Computed values

DFT-PBEsol gives the scandium gallium aluminum nitride ScGa2AlN4 [I-4, no. 82] a C13 of 150.9 GPa, a C33 of 233.0 GPa, a C44 of 107.6 GPa, a ν_H of 0.318, a polycrystalline longitudinal sound velocity of 7.673 km/s and a speed of sound (shear waves, polycrystal) of 3.967 km/s.
DFT-PBEsol gives MnAl5 intermetallic [P-62m, no. 189] (biaxial ε_∥ = +1.5%, (0001) plane) a volume per atom of 14.4 A^3/atom.
DFT (r2SCAN) gives the titanium tungsten silicide Ti2WSi6 [C222, no. 21] an a-axis length of 4.679 Å, a b-axis length of 8.119 Å, a unit cell dimension c of 6.487 Å, a crystal density of 6.039 g/cm^3 and an average nearest-neighbor distance ⟨d_NN⟩ of 2.534 Å.
hybrid DFT (HSE06) predicts that Hf2S3Te [P3m1, no. 156] (remark: doubtful: it includes the strain energy of another functional's geometry) has a heat of formation of -1.54 eV atom⁻¹.
DFT-PBEsol predicts that La2NSeF [C2/m, no. 12] has a volume per atom of 21.4 A^3/atom.
DFT (r2SCAN) gives the tantalum phosphide TaP [I41md, no. 109] a lowest optical phonon frequency at Γ (imaginary shown as negative) of 142.6 cm⁻¹.
PET-OMAD-S (machine-learned potential) gives Ta3In intermetallic [P4/mmm, no. 123] (+1.6% axial strain in the [001] direction) an E(ε) − E(0) of 2.001 meV/atom and a uniaxial stress σ (positive in tension) of 2.112 GPa.
DFT (r2SCAN) predicts that HP-Bi2O3 [P31c] (-1.6% biaxial strain in the (0001) plane) has a volume per atom of 15.6 A^3/atom. In experiments on unstrained Bi2O3 (P-421c), the volume is 16.91 Å³/atom (diffraction).
hybrid DFT (HSE06) gives BaPdInGa [R3m] a heat of formation of -0.64 eV atom⁻¹.
r2SCAN+SOC gives the titanium boride Ti3B2 [P4/mbm, no. 127] a volume per atom of 11.7 A^3/atom.
HISS gives ScPdP [P-62m] a volume per atom of 15.7 A^3/atom.
DFT-PBEsol predicts that Mg2PtZn3 [R-3m] has a heat of formation of -0.45 eV atom⁻¹.
DFT (r2SCAN) gives AlLaSn intermetallic [P63/mmc, no. 194] a volume per atom of 26.9 A^3/atom.
DFT-PBEsol gives Nb4B2SnP [P-6m2, no. 187] a volume per atom of 15.0 A^3/atom.
rVV10 gives the platinum nickel telluride PtNiTe4 [P2/m, no. 10] a compression modulus of 53 GPa.
PET-OMAD-S (machine-learned potential) predicts that chalcopyrite MgSiAs2 has a Voigt–Reuss–Hill shear modulus of 23.35 GPa, a Hill Young's modulus E_H of 61.98 GPa, a C11 of 89.63 GPa, a C12 of 44.64 GPa, a C13 of 52.69 GPa and a C33 of 64.40 GPa.
hybrid DFT (HSE06) gives Ag2GeS3 [Cc, no. 9] (biaxial ε_∥ = -1%, (010) plane) a volume per atom of 22.3 A^3/atom. In the lab, unstrained Ag2GeS3 (Cmc21) shows a volume of 22.06 Å³/atom (diffraction).
r2SCAN+D3(BJ) predicts that PtN2O2 [R-3m, no. 166] (pressure: 2 GPa) has a volume per atom of 12.7 A^3/atom.
vdW-DF2 gives PbGe2SeTe2 [P3m1, no. 156] a calculated bandgap energy of 0.89 eV.
DFT-PBEsol gives 2H-BaNiO3 [P63/mmc, no. 194] (biaxial ε_∥ = -1.5%, (10-10) plane) (remark: without LO-TO splitting) a highest phonon wavenumber at q = 0 (without LO–TO splitting) of 659 cm⁻¹.
DFT (r2SCAN) predicts that the strontium rhodium aluminum silicide SrRhAl4Si2 [P4/mmm, no. 123] has a heat of formation of -0.58 eV atom⁻¹.
PET-MAD-S 1.6 (machine-learned potential) gives Al6PSb5 [P3m1] a C44 of 24.71 GPa, a ν_H of 0.274, a hardness (Vickers, empirical estimate) of 4.447 GPa, a polycrystalline longitudinal sound velocity of 4.883 km/s, a speed of sound (shear waves, polycrystal) of 2.724 km/s and an elastic-constant Debye temperature T_D of 297.5 K.
DFT (r2SCAN) gives Cs2Au2TeSe5 [C2, no. 5] a heat of formation of -0.58 eV atom⁻¹.
DFT (r2SCAN) predicts that Ga2S2Se [I41md] has a volume per atom of 25.0 A^3/atom.